Simulation summary

| Formula | Symmetry | System | lab value | Theory | Work function φ [eV] |
|---|---|---|---|---|---|
| calcium manganese phosphide CaMn₂P₂ | P-3m1 | (11-20) surface, 5.6 Å thick film | - | PBEsol | 3.53 |
| magnesium zinc oxide MgZn₂O₃ | C2/m | (100) surface, 4.5 Å thick film | - | PBE+D3(BJ) | 4.20 |
| ordered Zr₀.₅Ti₀.₅GeSi | C2 | (100) surface, 6.6 Å thick film | - | r2SCAN | 4.10 |
| Te | Cmmm | (100) surface, 11.3 Å thick film | Te (P3121): work function 4.95 eV | optB88-vdW | 4.97 |
| strontium ruthenium arsenide SrRu₂As₂ | I4/mmm | (100) surface, 6.2 Å thick film | - | r2SCAN | 3.96 |
| ordered LaNiGa₁.₅Al₀.₅ | Cmmm | (100) surface, 8.5 Å thick film | - | r2SCAN | 3.82 |
| Hf5C2N3 | R-3m | (100) surface, 5.6 Å film | - | PBE | 4.89 |
| beta-AlLi | Fd-3m | (110) surface, 8.9 Å thick film | - | PBEsol | 4.12 |